Within PET-OMat-S (machine-learned potential), Mg1 Pb2 S5 Sn2 (No. 166) (fixed Pb2CdSn2S5 cell) is found to have a lowest optical phonon at the zone centre (negative if imaginary) of 17.18 cm⁻¹.
Within HSE06, C4 Nb3 Zr3 (No. 5) is found to have a formation energy of -0.69 eV/atom.
Within r²SCAN, Al1 Hf1 V1 (No. 129) is found to have a volume of 17.2 Å³/atom.
dimagnesium tricarbide (Mg2C3) (No. 12) (ε_[001] = +1.2%, uniaxial) was studied in DD-RSH-CAM, where its calculated smallest direct gap equals 3.338 eV.
Sc4Nb4SnGe3 (I4mm) was studied in HISS+SOC, where its density of states within about 0.4 eV of the Fermi level equals 0.625 states/eV per atom.
Within PET-OMAD-S (machine-learned potential), beta-TiCu3 (ε_[100] = -1%, uniaxial) is found to have a volume of 12.4 Å³/atom.
Within MACE-MPA-0+D3(BJ) (machine-learned potential), LaPtI (P-3m1) (+2.25% biaxial strain in the (0001) plane) is found to have an energy relative to the unstrained cell of 6.762 meV/atom and a mean in-plane stress, positive in tension of 1.520 GPa.
NiAs-type scandium monotelluride (No. 194) was studied in r²SCAN, where its calculated band gap equals 0.00 eV.
Within r²SCAN, Ag1 Au2 In2 Ni1 (No. 5) (remark: without LO-TO splitting) is found to have a highest zone-center phonon frequency of 218 cm-1.
In7P3AsSb3 (R3m) was studied in PBEsol, where its volume equals 29.6 Å³/atom.
Within PBEsol, Ag5 Ba2 Y2 Zn3 (No. 1) is found to have a bulk modulus of 47 GPa.
Cd3 Mg2 S5 (No. 166) (biaxial ε∥ = -1%, (10-10) plane) was studied in r2SCAN+rVV10, where its calculated smallest direct gap equals 1.871 eV.
Within HSE06, Cs2 Pb2 Se4 Sr1 (No. 12) (biaxial ε∥ = -0.5%, (001) plane) is found to have a volume of 37.3 Å³/atom.
Within r²SCAN, Au1 Co3 Fe1 Ti1 (No. 160) (remark: doubtful) is found to have a density of 10.26 g/cm³, a mean distance to the nearest neighbour of 2.514 Å, a lattice constant a of 4.783 Å, a lattice constant c of 11.70 Å, a mean distance from Co to its 6 nearest neighbours of 2.391 Å and a mean distance from Fe to its 6 nearest neighbours of 2.390 Å.
Hf1 N1 Zr2 (No. 5) was studied in PET-OMat-S (machine-learned potential), where its bulk modulus equals 140 GPa.
In experiments on unstrained AgGaS2 (I-42d), the highest zone-centre phonon is 368.3 cm⁻¹ (E(TO) mode). chalcopyrite silver gallium disulfide (No. 122) (ε_[001] = -1.5%, uniaxial) was studied in N12 (remark: without LO-TO splitting), where its highest zone-center phonon frequency equals 360 cm-1.
Within HSE06, Ti3VCN3 (R3m) is found to have a density of states within about 0.2 eV of the Fermi level of 0.298 states/eV per atom.
Ba1 Mg1 N2 Rh2 (No. 123) (fixed CaMgRh2N2 cell) was studied in HSE12s (remark: without LO-TO splitting), where its highest zone-center phonon frequency equals 852 cm-1.
Ag1 Cu3 Ru2 (No. 38) was studied in r²SCAN, where its lattice constant a equals 4.455 Å, its lattice constant b equals 2.515 Å, its lattice constant c equals 14.34 Å, its density equals 10.35 g/cm³, its mean distance to the nearest neighbour equals 2.515 Å and its shortest distance from Ru to its first shell of neighbours equals 2.515 Å.
Within PBEsol, In1 O8 Rh2 Sc1 Zn2 (No. 12) is found to have a volume of 11.4 Å³/atom.
Within SCAN, RbLiCaTe2 (I-4m2) is found to have a volume of 37.1 Å³/atom.
Ag8 Ca1 Sr3 (No. 8) was studied in HSE06, where its volume equals 25.9 Å³/atom.
Within r2SCANh+SOC, Mg4 Se3 Te1 (No. 8) is found to have a calculated smallest direct gap of 3.029 eV.
Within HSE12s, Al1 Ni1 Rh1 Ti1 (No. 216) is found to have a calculated band gap of 0.00 eV.
NiPt3Co4 (C222) was studied in HSE06 (remark: doubtful: the cell isn't fully relaxed), where its density of states within about 0.2 eV of the Fermi level equals 0.350 states/eV per atom, its spin polarisation near the Fermi level equals -30.29 % and its largest spin moment on one atom equals 2.336 μB.
Within HSE06, Ba2 Ge1 Zn1 (No. 225) is found to have a lowest optical phonon at the zone centre (negative if imaginary) of 66.27 cm⁻¹.
LiBeAs (P63mc) was studied in PET-MAD-S 1.6 (machine-learned potential) (remark: without LO-TO splitting), where its highest zone-center phonon frequency equals 517 cm-1.
Within LDA, Ag1 Ga1 Hg2 Se4 (No. 121) is found to have a volume of 25.9 Å³/atom.
Freon 13 (CClF3) (No. 36) (under 4 GPa pressure) was studied in MACE-MPA-0+D3(BJ) (machine-learned potential), where its volume equals 13.3 Å³/atom.
MgHg2Zn2Te5 (R3m) was studied in r²SCAN, where its formation energy equals -0.49 eV/atom.
Within rMS-RPBEl, Ag2 Au2 Sb1 Sn1 (No. 99) is found to have a density of states within about 0.4 eV of the Fermi level of 0.317 states/eV per atom.
Al2PSb (P-4m2) (-2% biaxial strain in the (110) plane) was studied in PBEsol, where its volume equals 24.0 Å³/atom.